DFT results

* ZrIrCoAl (F-43m), +1.2% (001) biaxial strain: vdW-DF-cx magnetic moment 0.25 μB per atom
* InAl4As3Bi2 (Imm2): LAK hole mass (harmonic mean over directions) 0.141 m_e
* Mg2Si (Fm-3m), +2% biaxial strain in the (001) plane, other dimensions held: DFT-HSE06 calculated band gap 0.50 eV; vs experimental value: unstrained Mg2Si (Fm-3m): band gap 0.77 eV (extrapolated to 0 K)
* MgAgCl3 (R-3): DFT-PBEsol formation energy -1.31 eV per atom